DFT results

Heusler InAu₂Lu by r²SCAN → lattice constant a 6.863 Å, density 14.05 g/cm³, mean distance to the nearest neighbour 2.972 Å [experiment: a = 6.822 Å (diffraction)]
MoZrN₂ in P6̄m2 by PET-OMAD-S (machine-learned potential) → bulk modulus 277 GPa
MoTi₃N₄ in P6̄m2 by PBEsol → density of states within about 0.2 eV of the Fermi level 0.660 states/eV per atom, shear modulus (Hill average) 190.2 GPa, Young's modulus (Hill average) 472.5 GPa, elastic constant C11 530.2 GPa, elastic constant C12 213.6 GPa, elastic constant C13 113.8 GPa
ordered Zr₂Si₀.₅Ge₀.₅ in I422 by HSE06 → theoretical band gap 0.00 eV
ZnO in F-43m, +1.6% biaxial strain in the (110) plane, other dimensions held by vdW-DF2 → energy relative to the unstrained cell 5.242 meV/atom, mean in-plane stress, positive in tension 4.083 GPa
L21 AlFe₂Ta, biaxially strained by +1.6% in the (110) plane by mBEEF → volume 12.7 Å³ per atom
PCl₃ in P1̄ by r2SCAN+D3(BJ) → mean electron mass 0.99 electron masses
Cu₂AgAsTe₄ in I4̄2m by HSE06 (remark: doubtful) → theoretical band gap 0.22 eV
NiHfP in P6̄m2, biaxially strained by -1.2% in the (0001) plane by PBEsol → theoretical band gap 0.00 eV
Sc₃N₂ in P3̄m1 by PBEsol → elastic constant C33 231.9 GPa, elastic constant C44 46.81 GPa, Drude plasma energy (mean over directions) 3.400 eV, Drude plasma energy (in the basal plane) 4.029 eV, Drude plasma energy (along c) 1.486 eV, resistivity times mean free path, ρλ (mean over directions) 19.31 10⁻¹⁶ Ω m²
LaMg in Cmcm, on the lattice of LaIn by MACE-MPA-0 (machine-learned potential) → lowest optical phonon at the zone centre (negative if imaginary) 57.96 cm⁻¹
GaInZnSe₃Te in P1 by PBEsol → bulk modulus 35 GPa
InTiAg₂O₄ in C2/m by MACE-MPA-0 (machine-learned potential) (remark: not the ground state) → shear modulus (Hill average) 26.07 GPa, Young's modulus (Hill average) 72.03 GPa, highest zone-centre vibration of the computed cell 582.7 cm⁻¹, Poisson's ratio (Hill average) 0.382, longitudinal speed of sound in a polycrystal 4.559 km/s, transverse speed of sound in a polycrystal 1.994 km/s
TiVRu2Si4 in P4/mmm by PET-OMat-S (machine-learned potential) → bulk modulus 181 GPa
InRu₂Cr in R3̄m by PBEsol (remark: not the ground state) → volume 14.4 Å³ per atom
Ga4AlP3NSb in Cm by r²SCAN → energy of formation -0.38 eV per atom
LiBC₄P₄ in P4̄3m by AK13 → mean electronic relative permittivity 2.656, long-wavelength refractive index (mean over directions) 1.630, birefringence (extraordinary less ordinary index) 0.000
Bi₂Au₂O₂SSe in P4mm by HISS+SOC → theoretical smallest direct gap 1.339 eV
Sc₄La in I4/mmm, +2.4% uniaxial strain parallel to [001] by PBEsol → density of states within about 0.2 eV of the Fermi level 1.863 states/eV per atom
BiLu₂AsO₈ in C2, biaxially strained by -2.4% in the (001) plane by HSE06 → theoretical smallest direct gap 3.272 eV
VNb₂N₃ in Amm2 by PBEsol (remark: doubtful) → resistivity at 300 K 33.2 μΩ cm
NiIrW₂ in Pmm2 by r2SCAN+SOC → volume 14.1 Å³ per atom
2H-WSe₂ by rVV10 → lowest optical phonon at the zone centre (negative if imaginary) 20.99 cm⁻¹
AgK₂RbO₂ in I4/mmm by HSE06 → theoretical band gap 2.64 eV